Simulation summary

crystal & space group & system & method & result & expt. \\
\hline
AlMg$_3$N$_3$ & P4/mmm, tetragonal & - & PBEsol+SOC & calculated electronic band gap 0.00 eV & - \\
Ba$_4$S$_2$SeTe & Pmmm, orthorhombic & - & r2SCAN meta-GGA & atomic volume 36.9 Å^3/atom & - \\
O$_2$SeSr$_2$TeZn$_2$ & P3m1, trigonal & - & HSE06 hybrid DFT & calculated electronic band gap 1.95 eV & - \\
HfZrSnSe6 & P312 & -1.5% biaxial strain in the (0001) plane & HSE06+D3(BJ) & calculated minimum direct energy gap 0.692 eV; half-trace of the in-plane stress tensor (compression negative) -2.267 GPa; strain energy per atom 5.339 meV per atom & - \\
Cd$_2$Pb$_3$SeTe$_4$ & R$\bar{3}$m, rhombohedral & - & r2SCAN meta-GGA & harmonic average of the effective mass of holes over crystal directions 0.593 mₑ & - \\
CaGeN & P4/nmm, tetragonal & - & GGA-PBEsol & electron-phonon resistivity at 300 K 18.4 μΩ-cm & - \\
In$_2$N$_4$ScY & C2/m, monoclinic & - & GGA-PBEsol & minimum optical phonon frequency ω$_{min}$ at the Γ point (imaginary modes negative) 118.5 cm⁻¹; ⟨ε$_∞$⟩ 9.009; polarization-averaged long-wavelength refractive index 3.001 & - \\
BiKO$_6$Sc$_2$ & R3, rhombohedral & pressure: 8 GPa & SevenNet-0 (machine-learned potential) & atomic volume 13.1 Å^3/atom & - \\
Cu$_2$HgPbTe$_4$ & I$\bar{4}$2m, tetragonal & - & GGA-PBEsol & electronic density of states near the Fermi level (within about 0.4 eV) 0.366 states/eV per atom & - \\
C$_3$NTi$_4$ & Cmmm, orthorhombic & - & TM & formation enthalpy -1.21 eV/atom & - \\
beta-Cu2HgI4 & I-42m & +1.5% uniaxial strain along [001] & RS-DDH & calculated minimum direct energy gap 2.054 eV & Cu2HgI4 (I-42m): band gap = 1.96 eV (film, optical measurement) \\
Lu3Al & Pm-3m & - & GGA-PBEsol & K$_0$ 60 GPa & - \\
ordered HgS$_{0.2}$Se$_{0.8}$ & I$\bar{4}$, tetragonal & - & Stillinger-Weber (force field) & atomic volume 27.5 Å^3/atom & - \\
AlBIn$_4$Ir$_4$ & C2/m, monoclinic & - & GGA-PBEsol & K$_0$ 165 GPa & - \\
Cd$_2$CuInS$_4$ & I$\bar{4}$2m, tetragonal & - & SevenNet-0 (machine-learned potential) & atomic volume 24.0 Å^3/atom & - \\
C$_2$NTi$_3$ & P$\bar{3}$m1, trigonal & - & MACE-MPA-0 (machine-learned potential) & K$_0$ 281 GPa & - \\